Q: What does DFT (PBE) give for the (101) surface plane of YOCl (yttrium oxychloride) [P4/nmm] (t_film = 9.9 Å) (remark: doubtful: it includes the strain energy of another functional's geometry)?
A: The surface energy γ is 0.58 J m⁻².

Q: What does PET-OMat-S+D3(BJ) (machine-learned potential) give for V_Bi (q = 0) (next to 1 Se and 5 Te) in BiSbSeTe₂ [P1] (30-atom supercell, referenced to the pure elements)?
A: The formation energy is 1.82 eV.

Q: What does AM05 give for the (110) surface plane of VNiSi [F4̄3m] (t_film = 5.7 Å) (remark: doubtful)?
A: The density of states within about 0.2 eV of the Fermi energy is 0.593 states/eV per atom and the spin polarisation in the vicinity of the Fermi level is -7.82 %.

Q: What does DFT (r2SCAN) give for MoRuNi [C2/m]?
A: The volume is 13.3 Å³/atom.

Task: estimate the rev-vdW-DF2 result for a two-dimensional structure of Pb₃SO₆ [P2₁/m] (number of layers: 1).
Answer: ionization potential (IP) 6.19 eV

Task: estimate the AM05 result for the (001) surface of Fe4Co [I4/mmm] (7.1 Å film).
Answer: vacuum work function 3.39 eV

Task: estimate the DFT (PBE) result for Sc₆In₂CN [Fm3̄m].
Answer: density of states within about 0.4 eV of the Fermi energy 0.346 states/eV per atom, isotropic shear modulus μ (Hill approximation) 82.27 GPa, polycrystalline Young's modulus (Hill) 194.5 GPa, highest zone-center phonon frequency of the computed cell 505.9 1/cm and mixing enthalpy with respect to Pm3̄m Sc₃InN and Pm3̄m Sc₃InC -8.939 meV/atom

Task: estimate the DFT (PBEsol) result for B_Si (site 2 of 6) in C₂Si₃ [Cm] (8.33% B substitution).
Answer: unit-cell edge length a 16.79 angstrom, unit-cell parameter b 3.092 angstrom, c-axis length 4.581 angstrom, avg. dopant–NN distance 1.634 angstrom and volumetric strain based on volume per atom -3.943 %

Task: estimate the PBE+D3(BJ) result for Sb substituting for Se in Sc2CuS3Se [P-6m2] (1 in 4).
Answer: density of states within about 0.4 eV of the Fermi energy 0.403 states/eV per atom, spin polarisation in the vicinity of the Fermi level -26.63 %, net μ_spin per cell 2.017 μB and maximum spin magnetic moment on a single atom 0.203 μB

Task: estimate the DFT (PBE) result for TiMo₅ [P2/m].
Answer: unit-cell edge length a 2.762 angstrom, unit-cell parameter b 4.452 angstrom, c-axis length 7.688 angstrom, ρ 9.268 g/cm³, ⟨dNN⟩ 2.708 angstrom and β (conventional cell) 90.39 deg

Task: estimate the r2SCAN+SOC result for the (112̄0) surface plane of PdPtSbI [P3m1] (t_film = 6.3 Å).
Answer: calculated band gap 0.00 eV

Q: What does SevenNet-0 (machine-learned potential) give for Zr substituting for Y in YScIn2N4 [R3m] (1 in 4)?
A: The substitution energy E_sub is 0.41 eV.

Q: What does DFT (PBE) give for ordered In₀.₆Ga₀.₄P₀.₆As₀.₄ [Imm2]?
A: The heat of formation is -0.27 eV atom⁻¹.

Q: What does DFT (r2SCAN) give for CdHg₄ZnSe₆ [Cm] (remark: doubtful: it includes the strain energy of another functional's geometry)?
A: The heat of formation is -0.43 eV atom⁻¹.

Task: estimate the SevenNet-l3i5 (machine-learned potential) result for V_Te (q = 0) (site 2 of 4) in ordered W₀.₂₅Mo₀.₇₅Te₂ [Pmm2] (24-atom supercell, referenced to the pure elements) (remark: doubtful: it includes the strain energy of another functional's geometry).
Answer: formation energy 2.01 eV

Task: estimate the r2SCAN+rVV10 result for V_Te (q = 0) (next to 3 Sb) in GeSb₂Te₄ (GST124) [R3m] (simulation box of 28 atoms).
Answer: average outward displacement of the defect's nearest neighbors -0.097 angstrom and largest displacement of a host atom 0.155 angstrom

Q: What does DFT (PBE) give for the (112̄0) surface plane of CaBe₂CS [P3m1] (t_film = 6.9 Å)?
A: The ionization potential (IP) is 3.49 eV.

Q: What does PBEsol+D3(BJ) give for Si_Sb (site 3 of 4) in a sheet of Sb₆SSe₄Te₄ (5.56% Si substitution) (remark: doubtful)?
A: The vacuum work function is 4.74 eV.

Q: What does DFT (PBEsol) give for MgZr2O5 [Cmcm] (remark: doubtful)?
A: The hole effective mass mh* harmonically averaged over directions is 1.150 mₑ.

Task: estimate the PBE+D3(BJ) result for a two-dimensional structure of portlandite CaH₂O₂ (3-layer slab).
Answer: cleavage energy 0.51 J m⁻²

Q: What does PET-OMat-S (machine-learned potential) give for a two-dimensional structure of BiVP₂Br₂ [Pm] (number of layers: 1) (remark: doubtful: it includes the strain energy of another functional's geometry)?
A: The heat of formation is -0.23 eV atom⁻¹.

Task: estimate the DFT-LDA result for a two-dimensional structure of ordered SnPtSe₂.₅S₁.₅ (remark: doubtful: the reference from which the result counts may be unsound).
Answer: ionization potential (IP) 5.52 eV

Task: estimate the AM05 result for W substituting for Ti in HfTiC2 [P4/mmm] (1 in 8) (remark: doubtful: it includes the strain energy of another functional's geometry).
Answer: substitution energy E_sub 1.11 eV

Q: What does mBJ give for MgGeO₃ (magnesium metagermanate) [C2/m]?
A: The calculated widest gap in the density of states around EF is 4.481 eV and the calculated HOMO-LUMO energy gap ΔEHL is 4.481 eV.
As measured, MgGeO3 (Pbca) has an optical gap of 5.68 eV (polycrystal, 295 K, diffuse reflectance).

Q: What does DFT (PBEsol) give for the (11-20) surface of InAlPSb [R3m] (4.2 Å film)?
A: The surface energy γ is 0.39 J m⁻².

Task: estimate the r2SCAN+rVV10 result for LaLuZr₂O₇ [Imma] (remark: doubtful: the cell and its end members may not have kept one structure).
Answer: mixing enthalpy with respect to Fd3̄m La₂Zr₂O₇ and Fd3̄m Lu₂Zr₂O₇ 7.525 meV/atom

Task: estimate the MEAM (force field) result for D03 FeCo₃.
Answer: alloy formation energy referenced to the Im3̄m phases of iron and cobalt -77.47 meV/atom

Task: estimate the DFT-LDA result for the (110) surface plane of GaP (gallium phosphide) (t_film = 11.5 Å).
Answer: ionization potential (IP) 5.43 eV
In experiments on it, the ionisation energy is 5.95 eV ((110) face).

Q: What does DFT (r2SCAN) give for the (110) surface plane of YPtSb (yttrium platinum antimonide) [F4̄3m] (t_film = 4.6 Å)?
A: The ionization potential (IP) is 3.47 eV.

Task: estimate the PET-OMat-S (machine-learned potential) result for the (001) surface plane of D0a TaNi₃ (t_film = 9.1 Å).
Answer: surface energy γ 2.54 J m⁻²

Task: estimate the PBE+D3(BJ) result for a sheet of VSe2 [P-3m1] (1 layer).
Answer: ⟨dNN⟩ 2.479 angstrom, out-of-plane distance between the outermost atoms 3.186 angstrom and unit-cell edge length a 3.291 angstrom

Q: What does DFT (PBEsol) give for In substituting for Pb in PbGe3 [P63mc] (1 in 8)?
A: The unit-cell edge length a is 4.191 angstrom, the c-axis length is 14.04 angstrom, the mean distance between the dopant and its 4 nearest neighbours is 2.588 angstrom and the volumetric strain based on volume per atom is -0.925 %.